DFT-HSE06 predicts that TiNiPd2 (space group P4/mmm) (at 9 GPa) has a calculated bandgap energy of 0.00 eV.
DFT (LDA) gives AlCsTe2 (space group C2/c) an atomic volume of 37.8 Å³/atom.
DFT-PBEsol predicts that In5RhLa (space group P4/mmm) has a room-temperature resistivity of 12.9 uOhm cm.
DFT-HSE06 gives MnFe7 (space group Fm-3m) an atomic volume of 13.2 Å³/atom.
PET-OMAD-S (machine-learned potential) gives ordered Cd0.8Mg0.2Te (space group I-4m2) a C44 of 17.42 GPa, a Poisson's ratio (Voigt–Reuss–Hill average) of 0.357, an isotropic aggregate V_P of 3.203 km/s, a transverse sound velocity v_t of the polycrystalline aggregate of 1.511 km/s and an elastic Debye temperature θ_D of 156.2 K.
DFT-r2SCAN predicts that Mo2WSe2Te4 (space group P-6m2) has a calculated bandgap energy of 0.61 eV.
HISS predicts that TlHSe (space group P-1) has a calculated bandgap energy of 1.24 eV.
PET-OMAD-S (machine-learned potential) predicts that PbO (space group Fm-3m) has an atomic volume of 17.4 Å³/atom. Measurements on PbO (P4/nmm) find a volume of 19.67 Å³/atom (182 K, diffraction).